{"formula": "layered caesium antimony iodide", "xc": "PBEsol", "mean atomic volume [A^3/atom]": 44.2, "measured": "volume 46.04 Å³/atom (diffraction)"}
{"formula": "HfZr2TaS8", "case": "neutral Zr vacancy (site 1 of 2) in a sheet, 24-atom cell", "xc": "PBEsol", "remark": "doubtful", "average DOS within approximately ±0.4 eV of the Fermi level [states/eV per atom]": 0.353}
{"formula": "CsCl-type caesium iodide (110) surface", "sg": "No. 221", "case": "9.9 Å film", "xc": "HSE06@PBE", "electron affinity χ [eV]": 1.42, "measured": "CsI (Pm-3m): electron affinity 0.1 eV"}
{"formula": "monoclinic ordered Si₂.₅Ge₀.₅C₂", "sg": "No. 8", "case": "neutral vacant C site (Va_C) (site 3 of 4), 30-atom cell", "xc": "PBE", "average outward relaxation of the first-neighbor shell around the defect [Å]": -0.144, "displacement d_max of the most displaced host atom [Å]": 0.581}